Simulation summary

Tb₄Nb₂O₁₁ [P2] by DFT (PBE) → mean atomic volume 13.7 A^3/atom
MgOsB [Fddd] by DFT (PBE) → mean atomic volume 13.4 A^3/atom
KMnCl₃ [Pnma] by r2SCAN+rVV10 → mean atomic volume 23.7 A^3/atom
AuCu3-type YPt₃ by DFT (PBE) → mean atomic volume 17.5 A^3/atom; vs measured: volume 16.93 Å³/atom (diffraction)